First-principles data

Calculations on K6Na2MnMo6O24·12H2O in No. 166 with r2SCAN+U+rVV10 yield a volume of 11.6 Å^3/atom.

With r²SCAN, we obtain for Pb8 Te1 in No. 166 a volume of 31.1 Å^3/atom.

Calculations on LuIr3B2 in P6/mmm with r²SCAN yield a volume of 13.2 Å^3/atom.

Calculations on LiI in P63mc with r²SCAN yield a volume of 33.0 Å^3/atom. In experiments on LiI (Fm-3m), the volume is 27.00 Å³/atom (diffraction).

Calculations on Bi1 O2 Sc2 in No. 139 with r²SCAN yield a volume of 17.1 Å^3/atom.

With r2SCAN+rVV10, we obtain for O5 Pb3 Ti1 in No. 4 a volume of 17.2 Å^3/atom.

With r²SCAN, we obtain for Co in Im-3m a volume of 11.0 Å^3/atom. In the lab, Co (Fm-3m) shows a volume of 11.17 Å³/atom (diffraction).

Calculations on Cu1 N2 P1 in No. 122 with HSE yield a volume of 9.6 Å^3/atom.